Calculated properties

Q: What does rev-vdW-DF2 give for a (001) thin film of NiGe (nickel monogermanide) (about 9 Å thick, with Si for the outermost Ge)?
A: The work function φ is 4.6 eV.

Q: What does SevenNet-0 (machine-learned potential) give for NiPt$_3$Si$_4$ (#11)?
A: The formation energy per atom is -0.6 eV atom⁻¹.

Task: estimate the MACE-MPA-0 (machine-learned potential) result for the (11-20) surface of CdHgTe2 (P3m1) (9.4 Å film).
Answer: surface formation energy 0.1 J/m^2

Q: What does PBE give for Ag$_8$SrBa$_3$As$_8$ (#139)?
A: The average volume per atom is 24 Å³/atom.

Q: What does HSE06 give for a sheet of GeSb2Se2Te2 (Cm) (1 layer)?
A: The calculated bandgap energy is 0.6 eV.

Q: What does PET-MAD-S 1.6 (machine-learned potential) give for a neutral vacancy on the W sublattice ($\mathrm{V_{W}}$) (next to 4 Ta and 4 W) in W$_3$Ta (#225) (32-atom cell, Ta-rich)?
A: The E$_f$ is 2.7 eV.

Task: estimate the RPBE result for the (010) surface of InGaAlAs3 (Imm2) (4.2 Å film).
Answer: ionization potential 5.1 eV

Task: estimate the r²SCAN result for Al$_2$Ga$_2$InAs$_2$P$_3$ (#8) (remark: doubtful: it includes the strain energy of another functional's geometry).
Answer: ΔE$_{mix}$ vs. Cm InGa$_2$Al$_2$As$_5$ and Cm InGa$_2$Al$_2$P$_5$ 3.017 meV/atom

Task: estimate the r²SCAN result for InScO$_3$ (#161).
Answer: unit-cell edge length a 5.412 Å, unit-cell parameter c 14.46 Å, ρ$_{calc}$ 5.643 g/cm^3, average nearest-neighbor distance 2.077 Å and mean bond length at the In site for 6-fold coordination 2.197 Å

Task: estimate the PBE result for a neutral vacancy on the Co sublattice ($\mathrm{V_{Co}}$) in CoNb$_4$P (#124) (24-atom cell).
Answer: DOS near E$_F$ (about ±0.4 eV) 0.972 states/eV per atom

Q: What does MACE-MPA-0+D3(BJ) (machine-learned potential) give for Ge substituting for Ga (site 2 of 3) in Ga6AsN5 (P31m) (1 in 18)?
A: The energy of substitution is 1.0 eV.

Q: What does PBE give for the (10-10) surface of hexagonal FeTe (P63/mmc) (7.1 Å film)?
A: The work function φ is 4.5 eV.
In the lab, FeTe (P4/nmm) shows a work function of 4.43 eV (film, 10 layers, (001) face, UPS).

Task: estimate the PBE+D3(BJ) result for ZrSnSe4 (P2/m).
Answer: unit-cell edge length a 5.964 Å, b-axis length 3.767 Å, unit-cell parameter c 6.692 Å, ρ$_{calc}$ 5.812 g/cm^3, average nearest-neighbor distance 2.694 Å and ∠(a, c) of the conventional cell 92.17 deg

Task: estimate the LAK result for Sc2TiSiO7 (Cm) (remark: doubtful: it includes the strain energy of another functional's geometry).
Answer: formation energy per atom -3.6 eV atom⁻¹

Q: What does PBEsol+D3 give for alpha-elemental tin (remark: doubtful)?
A: The DOS near E$_F$ (about ±0.2 eV) is 0.061 states/eV per atom.

Task: estimate the PBE result for the (100) surface of InYN$_2$ (#129) (6.9 Å film).
Answer: average nearest-neighbor distance 2.258 Å, film thickness (nucleus to nucleus) 5.025 Å and min. internuclear distance 2.251 Å